Calculated properties

Calculations on Ag1 Ge1 Ni2 (No. 225) with PBEsol (remark: without LO-TO splitting) yield a highest zone-center phonon of 226 cm-1.

Calculations on TiBiFe2O6 (R3) with MACE-MPA-0 (machine-learned potential) (remark: not the ground state; without LO-TO splitting) yield a highest zone-center phonon of 609 cm-1.

Calculations on Mo1 Nb1 Pt4 Si6 (No. 6) with MACE-MPA-0 (machine-learned potential) (remark: without LO-TO splitting) yield a highest zone-center phonon of 348 cm-1.

With PET-OMAD-S (machine-learned potential), we obtain for Al4 Ga1 In2 Sb7 (No. 44) (remark: without LO-TO splitting) a highest zone-center phonon of 317 cm-1.

With PET-OMat-S (machine-learned potential), we obtain for ordered Sc₀.₅In₀.₂₅Al₀.₂₅N (No. 65) (remark: without LO-TO splitting) a highest zone-center phonon of 643 cm-1.

Calculations on aluminum orthoniobate (No. 65) (under uniaxial strain of +3% in the [001] direction) with LDA (remark: without LO-TO splitting) yield a highest zone-center phonon of 835 cm-1.

Calculations on 2H delafossite copper indium oxide (under uniaxial strain of +1% in the [0001] direction) with PBEsol (remark: without LO-TO splitting) yield a highest zone-center phonon of 696 cm-1. In experiments on unstrained CuInO2 (3-layer polytype, R-3m), the highest zone-centre phonon is 678 cm⁻¹ (powder, Raman).

Calculations on Ag2 Cu3 Pd1 Sn2 (No. 6) with PET-MAD-S 1.6 (machine-learned potential) (remark: without LO-TO splitting) yield a highest zone-center phonon of 186 cm-1.

With SevenNet-0 (machine-learned potential), we obtain for B2 O6 Pb1 Si1 (No. 148) (remark: without LO-TO splitting) a highest zone-center phonon of 1220 cm-1.

With GFN1-xTB (tight binding), we obtain for Al1 As2 Ga2 P1 (No. 156) (remark: without LO-TO splitting) a highest zone-center phonon of 363 cm-1.

With PBE+D4, we obtain for Al4 Bi1 Sb3 (No. 115) (remark: without LO-TO splitting) a highest zone-center phonon of 335 cm-1.

Calculations on N1 Nb1 O1 (No. 109) with PBE (remark: without LO-TO splitting) yield a highest zone-center phonon of 766 cm-1.

With MACE-MPA-0 (machine-learned potential), we obtain for C1 Si1 Ta1 Zr1 (No. 123) (remark: without LO-TO splitting) a highest zone-center phonon of 407 cm-1.

With PBEsol, we obtain for cubic germanium(II) sulfide (No. 225) (pressurized to 5 GPa) (remark: doubtful; without LO-TO splitting) a highest zone-center phonon of 39 cm-1.

With PBEsol, we obtain for ordered Sc₀.₈In₀.₂N (No. 166) (remark: without LO-TO splitting) a highest zone-center phonon of 638 cm-1.

Calculations on L12 Ni₃Ge (pressurized to 8 GPa) with AM05 (remark: without LO-TO splitting) yield a highest zone-center phonon of 348 cm-1.

With Tersoff (force field), we obtain for ordered Si₀.₅Ge₀.₅ (No. 156) (under uniaxial strain of +1.2% in the [11-20] direction) (remark: without LO-TO splitting) a highest zone-center phonon of 504 cm-1. As measured, Si0.5Ge0.5 (diamond-type random alloy, Fd-3m) has a highest zone-centre phonon of 490 cm⁻¹ (film, 300 K, Raman scattering).

With PBE+D3(BJ), we obtain for ordered W₀.₂₅Mo₀.₇₅Se₂ (No. 187) (under uniaxial strain of +1% in the [1-100] direction) (remark: without LO-TO splitting) a highest zone-center phonon of 349 cm-1.

With PET-OMat-S (machine-learned potential), we obtain for SnBi (I-4m2) (+3.6% biaxial strain in the (100) plane, other dimensions held) (remark: without LO-TO splitting) a highest zone-center phonon of 56 cm-1.

With PBEsol, we obtain for niobium monoarsenide (No. 109) (remark: doubtful: the k-mesh, or the interpolation on it, may be too coarse; without LO-TO splitting) a highest zone-center phonon of 266 cm-1. Experimentally, it has a highest zone-centre phonon of 268.2 cm⁻¹ (non-centrosymmetric body-centred tetragonal (NbAs type), single crystal, 300 K, polarized micro-Raman).

Calculations on rock-salt MgSe (Fm-3m) with PBE (remark: without LO-TO splitting) yield a highest zone-center phonon of 174 cm-1.

Calculations on alpha-hafnium metal with r²SCAN (remark: without LO-TO splitting) yield a highest zone-center phonon of 94 cm-1.

Calculations on Al1 Mn1 Mo1 (No. 107) with PET-OMat-S (machine-learned potential) (remark: without LO-TO splitting) yield a highest zone-center phonon of 362 cm-1.

With SevenNet-l3i5 (machine-learned potential), we obtain for L10 NiFe (P4/mmm) (+3% biaxial strain in the (100) plane, other dimensions held) (remark: without LO-TO splitting) a highest zone-center phonon of 179 cm-1.